| Compound | Space group | Case | Theory | Remark | Calculated minimum direct band gap [eV] | lab value |
|---|---|---|---|---|---|---|
| ZrC | F-43m | at the lattice parameters of SnC | GW (G₀W₀@PBEsol) | - | 0.529 | - |
| Hf5SiN8 | I-4 | - | HSE06@PBE | - | 2.747 | - |
| CO2 | Fddd | - | HSE06@PBE | - | 7.673 | - |
| BaSrTi2O6 | Fm-3m | - | BLYP | - | 1.716 | BaSrTi2O6 (alloy, Pm-3m): smallest direct gap 3.96 eV (film, optical transmittance) |
| SnGeSeTe | - | two-dimensional crystal | HSE06@PBE | - | 1.212 | - |
| ordered Zr0.5Ti0.5O2 | Cmmm | - | HSE06 | - | 3.785 | Zr0.5Ti0.5O2 (alloy, Pbcn): band gap 3.65 eV (diffuse reflectance at room temperature) |
| GaAl2BN4 | Pmm2 | - | LDA | - | 2.212 | - |
| YSc4AlN6 | Cm | - | HSE06 | - | 1.253 | - |
| delafossite LaCuO2 | R-3m | -0.75% biaxial strain in the (0001) plane | HSE06+D3(BJ) | doubtful: the step to a band edge, which was taken from another method's bands, may not hold here | 4.210 | - |
| CsPbBr2I | P4/mmm | +1.6% uniaxial strain along [110], other dimensions held | LDA | - | 1.260 | - |
| 2H-GaP | - | - | PBE0@PBE | - | 2.952 | GaP (wurtzite, P63mc): band gap 2.13 eV (nanostructure, 4 K) |
| cubic perovskite CaZrO3 | - | - | HSE06@PBE | - | 5.635 | - |
| Ge2SiP3 | - | two-dimensional crystal | HSE06@PBE | - | 2.461 | - |
| NaCaAsO4 | Pnma | +4.5% biaxial strain in the (001) plane, other dimensions held | PBE | - | 3.479 | - |
| InGa4AlN6 | P3m1 | uniaxial [0001] strain of -3%, laterally clamped | MS2 | - | 1.358 | - |
| In2GaAlO6 | Cm | +2.25% uniaxial strain along [010] | HSE06@PBE | - | 3.621 | - |
| Na2TeO3 | Pma2 | uniaxial [100] strain of -0.75% | HSE06@PBE | - | 4.413 | - |
| InAlAsSb | R3m | - | HSE06 | - | 0.765 | - |
| CsRbSn2Cl6 | P4/mmm | - | PW91 | - | 0.635 | - |
| WSe2 | - | two-dimensional crystal, at the lattice parameters of WS2 | HSE06@PBE | - | 2.737 | - |
| trigonal Mg3As2 | - | - | r2SCAN | - | 1.691 | Mg3As2 (cubic, Ia-3): band gap 2.6 eV |
| ordered Hf0.25Ti0.75O2 | P2 | (001) plane strained biaxially by +2% | PBEsol | - | 2.741 | - |
| Ag5PS4Cl2 | Amm2 | +1.6% biaxial strain in the (010) plane | HSE06@PBE | - | 2.811 | - |
| ordered Ga0.5In0.5N | P4/nmm | - | HSE06 | - | 1.829 | Ga0.5In0.5N (alloy, wurtzite, P63mc): band gap 1.75 eV (film, 295 K, optical absorption) |
| BaSrHf2O6 | Fm-3m | - | r2SCAN | - | 4.189 | - |
| 3R-MoSe2 | R3m | - | GFN1-xTB (tight binding) | doubtful: it relaxed to a cell whose proportions differ from the given one's by over 8% | 1.210 | MoSe2 (2H, P63/mmc): smallest direct gap 1.69 eV (single crystal, 77 K, A exciton series limit, E perpendicular to c, exciton absorption series) |
| 2H-AlP | - | - | GLLB-SC | - | 3.926 | AlP (phase not stated): smallest direct gap 3.62 eV (77 K) |
| LaLuO3 | P-3m1 | at 1.5 GPa | AM05 | - | 3.172 | LaLuO3 (Pnma): optical gap 5.6 eV (at an unstated temperature, on a single crystal) |
| Mg2SnGeO6 | R3 | - | PBE | - | 3.163 | - |
| MgGeZnO3 | P3m1 | at the lattice parameters of MgCdZnO3 | HSE06 | - | 2.622 | - |
| Zn2Sn2P3As | C2 | - | GLLB-SC | - | 1.285 | - |
| GaBAs2 | R3m | - | r2SCAN0 | - | 1.702 | - |